When Ti5RuFe4 in P4/mmm (+1.6% uniaxial strain along [110]) is calculated with BEEF-vdW, the volume is 13.4 A^3/atom.

We ran HSE06 on Sc5PSe4 in I4/m (at 2 GPa) and found that its average DOS within approximately ±0.2 eV of the Fermi level is 0.311 states/eV per atom.

When GaPO$_4$ (gallium phosphate) in C2/m, no. 12 is calculated with r2SCAN, the electron band mass is 0.40 m0.

We ran r2SCAN on Ga$_3$PO$_7$ in R3m, no. 160 and found that its crystallographic density D$_x$ is 4.789 g/cm^3, its average nearest-neighbor distance is 1.712 Å, its a is 7.917 Å, its c-axis lattice parameter is 6.748 Å and its ⟨d⟩ from the Ga site to its 5 NNs is 1.936 Å. When it is measured, the density is 4.843 g/cm³ (trigonal, calculated from X-ray cell) and a = 7.897, c = 6.757 Å (single crystal, 293 K, single-crystal X-ray diffraction).

We ran mBJ on Cs2NaFeClF5 in I4mm and found that its total magnetic moment per atom is 0.50 Bohr magnetons per atom.

When CdHg$_2$ZnS$_4$ in P3m1, no. 156 is calculated with SevenNet-l3i5 (machine-learned potential), the enthalpy of formation is -0.41 eV atom⁻¹.

We ran PBEsol on L12 TiCo3 in Pm-3m (-1.5% uniaxial strain along [111]) (remark: doubtful) and found that its a is 3.521 Å, its crystallographic density D$_x$ is 8.548 g/cm^3, its maximum first-shell bond length around titanium is 2.499 Å and its mean transverse normal strain is -0.341 %. In the lab, unstrained TiCo3 (Pm-3m) shows a = 3.614 Å (diffraction).

We ran GW (G₀W₀@HSE06) on Al2SiO5 in Pnnm and found that its theoretical smallest valence-to-conduction band gap at the same k-point is 8.196 eV and its median optical transition energy is 16.73 eV. As measured, it has a band gap of 9.2 eV (andalusite, 300 K, normal-incidence specular reflectance).

When Na$_4$BaAs$_2$ in R$\bar{3}$m, no. 166 (+2% (10$\bar{1}$0) biaxial strain) is calculated with SevenNet-0 (machine-learned potential), the energy difference ΔE with respect to the unstrained lattice is 2.207 meV atom⁻¹ and the ⟨σ$_∥$⟩ (tension positive) is 0.608 GPa.

We ran r2SCAN on In$_2$Ga$_2$ZnCuO$_8$ in Pm, no. 6 and found that its total magnetic moment per atom is 0.07 Bohr magnetons per atom.

We ran PET-MAD-S 1.6 (machine-learned potential) on Ta$_4$Rh in I4/m, no. 87 (-3% (001) biaxial strain) and found that its volume is 16.6 A^3/atom.

We ran r2SCAN on CaCdNb$_4$O$_{12}$ in C2/m, no. 12 (uniaxial [010] strain of -1%) and found that its volume is 13.0 A^3/atom.

We ran r2SCAN on Cu$_2$SiSeS$_2$ in Cc, no. 9 and found that its lowest Γ-point phonon frequency excluding acoustic modes (imaginary reported as negative) is 65.04 cm⁻¹.

When PuRu in Pm$\bar{3}$m, no. 221 (uniaxial [110] strain of +0.8%) is calculated with LDA (remark: doubtful), the total magnetic moment per atom is 2.12 Bohr magnetons per atom.

When BaBe2ZnB2O6F2 in P-3 is calculated with r2SCAN, the theoretical band gap is 5.95 eV.

We ran r2SCAN on Co8Pt in I4/mmm (on the lattice of Co8Ni) and found that its total magnetic moment per atom is 1.67 Bohr magnetons per atom.

We ran SOGGA on α-TiPd (uniaxial [001] strain of +1%) and found that its volume is 15.0 A^3/atom. When unstrained TiPd (Pm-3m) is measured, the volume is 16.08 Å³/atom (diffraction).

When delafossite ScCuO2 in R-3m (+1.5% biaxial strain in the (11-20) plane) is calculated with PBEsol, the electron band mass is 0.68 m0.

We ran r²SCAN+D3(BJ) on HfZr$_3$S$_3$Se$_5$ in Cm, no. 8 and found that its a is 25.18 Å, its cell parameter along the b axis is 3.735 Å, its c-axis lattice parameter is 6.452 Å, its crystallographic density D$_x$ is 5.334 g/cm^3, its average nearest-neighbor distance is 2.602 Å and its β angle of the conventional unit cell is 104.6 deg.

When BAl$_3$SbAs$_3$ in P3m1, no. 156 is calculated with r²SCAN+D3(BJ), the theoretical band gap is 0.00 eV.

When Ba$_3$Ag$_2$Sb$_4$ in C2/m, no. 12 is calculated with r2SCAN, the bulk modulus B is 37 GPa.

When Zr$_4$C$_2$PSe in P$\bar{6}$m2, no. 187 is calculated with MACE-MPA-0 (machine-learned potential), the elastic stiffness constant C$_{44}$ is 108.7 GPa, the ν (Hill average) is 0.246, the isotropic aggregate V$_P$ is 6.701 km s⁻¹, the polycrystalline shear wave velocity is 3.889 km s⁻¹ and the elastic-constant Debye temperature T$_D$ is 508.7 K.

When karrooite (MgTi2O5) in Cmcm (+3.6% shear strain between [010] and [100]) is calculated with r2SCAN, the harmonic average of the effective mass of holes over crystal directions is 1.079 m0, the energy difference ΔE with respect to the unstrained lattice is 2.531 meV atom⁻¹ and the shear stress is 1.992 GPa.

When Mn$_2$FeAl$_3$ in P4/mmm, no. 123 (-1% (001) biaxial strain) is calculated with PET-OMat-S (machine-learned potential), the volume is 12.6 A^3/atom.

When TiNiSi3 in Cmmm is calculated with r²SCAN+rVV10, the enthalpy of formation is -0.44 eV atom⁻¹.

When MgCdZn$_2$S$_4$ in R3m, no. 160 (-0.75% (0001) biaxial strain) is calculated with r2SCAN, the perpendicular strain ε$_⊥$ along the (0001) normal is 0.565 %.

We ran mBEEF on FeNiF$_6$ in R$\bar{3}$, no. 148 (pressurized to 8 GPa) and found that its average DOS within approximately ±0.2 eV of the Fermi level is 0.255 states/eV per atom, its electron spin polarization in an energy window around E$_F$ is 100 % and its maximum atom-resolved spin moment is 4.026 μB.

When ZrPt$_3$Ge$_2$Si$_2$ in Pm, no. 6 is calculated with r2SCAN, the volume is 17.3 A^3/atom.

When alpha-LiNbWO$_6$ is calculated with PBEsol, the threshold energy for strong absorption (10 per micrometer) is 3.188 eV, the optical reflectivity at a wavelength of 589 nm is 21.53 %, the index of refraction n for 589 nm light is 2.731, the extinction coefficient κ (λ = 589 nm) is 0.000, the index of refraction n for 193 nm light is 1.510 and the extinction coefficient κ (λ = 193 nm) is 0.895.

We ran r2SCAN on Ga$_3$Al$_2$As$_2$Sb$_3$ in I$\bar{4}$m2, no. 119 and found that its harmonic average of the effective mass of holes over crystal directions is 0.119 m0, its Hill-averaged shear modulus G$_H$ is 37.06 GPa, its VRH-averaged elastic modulus E is 92.51 GPa, its elastic stiffness constant C$_{11}$ is 118.5 GPa and its elastic stiffness constant C$_{12}$ is 21.91 GPa.

We ran PBEsol on TaSn in P63/mmc and found that its theoretical band gap is 0.00 eV.

We ran r2SCAN on AuIn5 in Cmmm and found that its average DOS within approximately ±0.2 eV of the Fermi level is 0.456 states/eV per atom.